First-principles data

According to MACE-MPA-0+D3(BJ) (machine-learned potential), Zn3Sn5O8 (zinc tin oxide) in P4mm has a volume per atom of 17 Å^3/atom.
According to MACE-MPA-0 (machine-learned potential), SnGe2SiO8 in Imm2 ((100)-plane biaxial strain: +3%) has a volume per atom of 10 Å^3/atom.
According to GGA-PBEsol, Sb2S2Te in I4/mmm has a volume per atom of 24 Å^3/atom.
According to PET-OMat-S (machine-learned potential), WMoN2 in P3m1 (remark: without LO-TO splitting) has a maximum zone-center phonon frequency (no LO-TO splitting) of 621 cm-1.
At the GGA-PBEsol level, YInO3 in R32 (remark: without LO-TO splitting) shows a maximum zone-center phonon frequency (no LO-TO splitting) of 580 cm-1. Experimentally, YInO3 (P63cm) has a highest zone-centre phonon of 611 cm⁻¹ (powder, 295 K, Raman).
According to PET-MAD-S 1.6 (machine-learned potential), Mo2Ga in P63/mmc has a B0 of 194 GPa.
At the GGA-PBE level, cubic perovskite barium zirconium oxide (pressurized to 6 GPa) (remark: without LO-TO splitting) shows a maximum zone-center phonon frequency (no LO-TO splitting) of 516 cm-1. When BaZrO3 (cubic perovskite, Pm-3m) at ambient pressure is measured, the highest zone-centre phonon is 516 cm⁻¹ (single crystal, infrared reflectivity with Kramers-Kronig analysis).
According to GGA-PBE, the Co-Ag compound CoAg in P63/mmc has a net magnetization of 0.9 μB per atom.
According to r²SCAN, Hf3CrN4 in C2/m has a density of electronic states g(E) within roughly 0.2 eV on either side of the Fermi level of 0.375 states/eV per atom, a near-EF spin polarization of -3.41 % and a largest atomic spin magnetic moment of 1.767 μB.
According to HSEsol, Ge5SiN8 in Pm (+1% biaxial strain in the (100) plane) has a calculated bandgap of 3.9 eV.
At the GGA-PBEsol level, VNbSe2Te2 in P-6m2 (pressurized to 3 GPa) shows a density of electronic states g(E) within roughly 0.2 eV on either side of the Fermi level of 1.123 states/eV per atom, a near-EF spin polarization of -13.13 % and a largest atomic spin magnetic moment of 0.463 μB.
At the GGA-PBEsol level, Pb4SnSe5 in R-3m shows a volume per atom of 29 Å^3/atom.